## Ba3SrN4Br2 (space group P1)
r2SCAN-L results
E_f: -1.31 eV/atom

## MgY3N (space group Pm-3m)
HSEsol results
N(E) within ~0.2 eV of E_F: 0.947 states/eV per atom
G_Hill: 51.12 GPa
modulus of elasticity (Hill average): 125.9 GPa
elastic modulus C11: 129.8 GPa
elastic modulus C12: 52.20 GPa
elastic modulus C44: 61.49 GPa

## GaAl5SbAs5 (space group P3m1)
LDA results
cell volume per atom: 23.6 Å³/atom

## InBr (space group Cmcm)
HSE06 results
calculated E_g^dir: 2.038 eV
measured: smallest direct gap = 2.33 eV (2 K, polarised reflection)

## Hf2GeN4 (space group P-3m1)
SevenNet-0 (machine-learned potential) results
lowest optical-branch frequency at the BZ center (negative for an imaginary mode): 50.36 cm^-1

## Zn3ScAlS6 (space group R3m)
GAM results
remark: doubtful: the gap is so narrow that the bands may be inverted
CBM effective mass: 0.74 m₀

## β-cristobalite silicon dioxide (space group I-42d)
PBEsol results
E_f: -2.87 eV/atom
measured: SiO2 (α quartz, P3121): formation enthalpy = -910 kJ/mol (298 K)

## Y2ScN3 (space group Immm)
PBEsol results
calculated band gap E_g: 0.00 eV

## mercury(I) iodide (HgI) (space group Cmme)
LDA results
N(E) within ~0.2 eV of E_F: 0.879 states/eV per atom
average band velocity magnitude at E_F: 3.173 10⁵ m/s

## V2W3CN4 (space group P3m1)
PET-OMat-S (machine-learned potential) results
cell volume per atom: 9.8 Å³/atom

## HPbSeCl (space group C2/m), +3% biaxial strain in the (001) plane
rVV10 results
cell volume per atom: 25.1 Å³/atom

## LuMgNO (space group P4/mmm), +3% biaxial strain in the (110) plane
r2SCAN results
lowest optical-branch frequency at the BZ center (negative for an imaginary mode): -65.03 cm^-1

## K2HgSnSe4 (space group I-42m), -1.5% biaxial strain in the (001) plane
PBEsol results
remark: without LO-TO splitting
highest-frequency Γ mode without LO–TO splitting: 234 cm^-1

## antifluorite dimagnesium carbide, +2.25% biaxial strain in the (110) plane, other dimensions held
PBEsol results
remark: doubtful
total (electronic + ionic) dielectric constant: 18.6

## SrIr2P2 (space group P3_221)
HSE06 results
cell volume per atom: 18.3 Å³/atom

## MnCo4Ga3 (space group R-3m)
v2-sregTM results
N(E) within ~0.2 eV of E_F: 0.587 states/eV per atom
DOS spin polarization near E_F: 36.17 %
largest local magnetic moment (spin contribution): 3.060 Bohr magnetons

## tetragonal platinum monosulfide, -1.5% biaxial strain in the (100) plane
GFN1-xTB (tight binding) results
strain energy E_s: 4.023 meV/atom
avg. in-plane stress (+ = tension): -2.391 GPa

## lithium scandate (LiScO2) (space group I4_1/amd)
GW (G0W0 from r2SCAN) results
calculated E_g^dir: 6.390 eV

## wurtzite aluminum antimonide, -2.25% biaxial strain in the (0001) plane, other dimensions held
DD-PBE0 results
calculated band gap E_g: 1.41 eV
measured: unstrained AlSb (zincblende, F-43m): band gap = 1.58 eV (300 K)

## Sr2MgAg (space group R3m)
r2SCAN results
cell volume per atom: 38.9 Å³/atom

## barium zinc fluoride (BaZnF4) (space group Cmcm)
PET-MAD-S 1.6 (machine-learned potential) results
cell volume per atom: 14.4 Å³/atom
measured: BaZnF4 (Cmc21): volume = 14.79 Å³/atom (50 K, diffraction)

## Hf3ZrO8 (space group P-4m2), -2.25% biaxial strain in the (100) plane
TM results
cell volume per atom: 10.8 Å³/atom

## In2GaAlSb3As (space group P1)
HSE06 results
ρ: 5.266 g/cc
⟨d_NN⟩: 2.599 Å
cell length a: 6.240 Å
cell parameter along the b axis: 6.242 Å
cell length c: 7.598 Å
average distance between As and its 4 nearest neighbours: 2.582 Å

## HfTiOS (space group R3m)
r2SCAN results
ρ: 8.577 g/cc
⟨d_NN⟩: 2.316 Å
cell length a: 3.169 Å
cell length c: 18.33 Å
O-site bond length averaged over the 6 nearest neighbours: 2.288 Å